Computed values

Au2 Mg1 Y1 [Fm-3m]; TM; electronic density of states near the Fermi level (within about 0.2 eV): 0.536 states/eV per atom; average Fermi velocity: 7.170 10⁵ m/s
Ca1 P3 Rh4 [P4/mmm]; SOGGA; electronic density of states near the Fermi level (within about 0.2 eV): 0.337 states/eV per atom
AlB2-type TiB2 [P6/mmm], under uniaxial strain of -2.25% in the [11-20] direction, other dimensions fixed; PBEsol; electronic density of states near the Fermi level (within about 0.2 eV): 0.127 states/eV per atom; total energy per atom referenced to zero strain: 9.368 meV atom⁻¹; uniaxial normal stress (compression negative): -16.26 GPa
B2 Ga1 Sb3 [P3m1]; PBEsol; electronic density of states near the Fermi level (within about 0.2 eV): 0.133 states/eV per atom; VRH shear modulus G: 44.81 GPa; polycrystalline Young's modulus (Hill): 112.8 GPa; c11: 136.2 GPa; c12: 38.17 GPa; c13: 46.01 GPa
Cu3 Nb4 [P6/mmm]; vdW-DF-cx; electronic density of states near the Fermi level (within about 0.2 eV): 0.929 states/eV per atom
Sn1 Ta5 [Cmmm]; rVV10; electronic density of states near the Fermi level (within about 0.2 eV): 0.736 states/eV per atom
Nb6RhGa [Pm-3]; LDA; electronic density of states near the Fermi level (within about 0.2 eV): 1.212 states/eV per atom
Co3Si [Pm-3m], +1.5% biaxial strain in the (111) plane, other dimensions held; TPSS; electronic density of states near the Fermi level (within about 0.2 eV): 1.358 states/eV per atom; average Fermi velocity: 1.683 10⁵ m/s; spin polarization near the Fermi level: -78.06 %; highest spin moment of any atom: 1.093 Bohr magnetons
corundum V2O3 [R-3c]; r2SCAN; electronic density of states near the Fermi level (within about 0.2 eV): 0.500 states/eV per atom; spin polarization near the Fermi level: 100 %; highest spin moment of any atom: 1.660 Bohr magnetons; vs expt.: ordered moment 1.2 μB (for V)
Ti6CuSn2 [P-62m]; PBEsol; electronic density of states near the Fermi level (within about 0.2 eV): 1.067 states/eV per atom; VRH shear modulus G: 54.48 GPa; polycrystalline Young's modulus (Hill): 142.7 GPa; c11: 204.8 GPa; c12: 85.83 GPa; c13: 106.2 GPa
Ag1 Ti4 [I4/mmm]; optB86b-vdW; electronic density of states near the Fermi level (within about 0.2 eV): 1.290 states/eV per atom
Cu1 Ga1 Pt2 [I4/mmm]; r2SCAN; electronic density of states near the Fermi level (within about 0.2 eV): 0.241 states/eV per atom; average Fermi velocity: 10.04 10⁵ m/s; Drude plasma energy ħω_p averaged over directions: 7.120 eV; free-carrier plasma energy in the ab plane: 6.244 eV; c-axis unscreened plasma energy: 8.609 eV; direction-averaged ρλ: 10.50 10⁻¹⁶ Ω m²
Mn3Ge [P63/mmc]; HSE06; electronic density of states near the Fermi level (within about 0.2 eV): 0.508 states/eV per atom; spin polarization near the Fermi level: -50.60 %; highest spin moment of any atom: 4.262 Bohr magnetons; vs expt.: ordered moment 2.5 μB (for Mn, roughly, at 100 K, by neutron diffraction, on a powder)
Ga1 Mg4 Sn1 [P4/mmm]; rMS-RPBEl; electronic density of states near the Fermi level (within about 0.2 eV): 0.355 states/eV per atom
Ba3 In1 O1 [Pm-3m], (001)-plane biaxial strain: +1%; HSE06; electronic density of states near the Fermi level (within about 0.2 eV): 0.877 states/eV per atom
B4 Mo1 V1 [P6/mmm]; rVV10; electronic density of states near the Fermi level (within about 0.2 eV): 0.447 states/eV per atom
Au1 Pd2 V1 [P4/mmm], [100] axis strained uniaxially by +0.75%; LDA; electronic density of states near the Fermi level (within about 0.2 eV): 0.874 states/eV per atom; average Fermi velocity: 4.148 10⁵ m/s
SbGa3N2As2 [P3m1]; PBEsol; electronic density of states near the Fermi level (within about 0.2 eV): 0.222 states/eV per atom
Cu7 Si1 [Fm-3m]; PBEsol (remark: doubtful: the k-mesh, or the interpolation on it, may be too coarse); electronic density of states near the Fermi level (within about 0.2 eV): 0.279 states/eV per atom
Ag1 Pd2 Sc1 [P4/mmm]; HISS; electronic density of states near the Fermi level (within about 0.2 eV): 0.200 states/eV per atom; average Fermi velocity: 4.201 10⁵ m/s
Al1 Ir1 Nb1 Ti1 [F-43m]; r2SCAN+SOC (remark: not the ground state); electronic density of states near the Fermi level (within about 0.2 eV): 0.325 states/eV per atom; highest spin moment of any atom: 1.567 Bohr magnetons; maximum absolute m_orb over all atomic sites: 0.022 Bohr magnetons
Ba1 Ga1 Si2 Zn1 [I-4m2]; r2SCAN; electronic density of states near the Fermi level (within about 0.2 eV): 0.189 states/eV per atom; Drude plasma energy ħω_p averaged over directions: 4.497 eV; free-carrier plasma energy in the ab plane: 5.250 eV; c-axis unscreened plasma energy: 2.356 eV; direction-averaged ρλ: 24.03 10⁻¹⁶ Ω m²; basal-plane resistivity scaling figure of merit (ρ0λ): 18.14 10⁻¹⁶ Ω m²
Hf1 In3 N4 [Pm-3m]; r2SCAN; electronic density of states near the Fermi level (within about 0.2 eV): 0.262 states/eV per atom
ZrRuZnIn [F-43m], on the lattice of ZrCoZnIn; HSE06; electronic density of states near the Fermi level (within about 0.2 eV): 0.693 states/eV per atom; average Fermi velocity: 3.790 10⁵ m/s
Mo1 Nb5 [P4/mmm]; LDA; electronic density of states near the Fermi level (within about 0.2 eV): 1.123 states/eV per atom
Cd4SnSb [P4/mmm]; LDA; electronic density of states near the Fermi level (within about 0.2 eV): 0.445 states/eV per atom
Ni2 Pt1 [Cmcm]; HSE03; electronic density of states near the Fermi level (within about 0.2 eV): 0.345 states/eV per atom; spin polarization near the Fermi level: -20.84 %; highest spin moment of any atom: 1.179 Bohr magnetons
ordered Ca0.5Sr1.5Zn [P4mm]; HISS; electronic density of states near the Fermi level (within about 0.2 eV): 0.840 states/eV per atom
trigonal BaSi2, +3.6% [0001]/[1-100] shear strain; LDA; electronic density of states near the Fermi level (within about 0.2 eV): 0.372 states/eV per atom; average Fermi velocity: 5.739 10⁵ m/s; total energy per atom referenced to zero strain: 5.394 meV atom⁻¹; shear stress: 1.998 GPa
Al1 Au1 S2 [I4/mcm]; r2SCAN; electronic density of states near the Fermi level (within about 0.2 eV): 0.145 states/eV per atom
ordered Ba0.75Sr0.25 [I4/mmm]; PBEsol; electronic density of states near the Fermi level (within about 0.2 eV): 1.641 states/eV per atom; average Fermi velocity: 2.353 10⁵ m/s; Drude plasma energy ħω_p averaged over directions: 2.213 eV; free-carrier plasma energy in the ab plane: 2.166 eV; c-axis unscreened plasma energy: 2.305 eV; direction-averaged ρλ: 28.15 10⁻¹⁶ Ω m²
Au1 V1 [Pmma]; LDA; electronic density of states near the Fermi level (within about 0.2 eV): 1.060 states/eV per atom; average Fermi velocity: 2.523 10⁵ m/s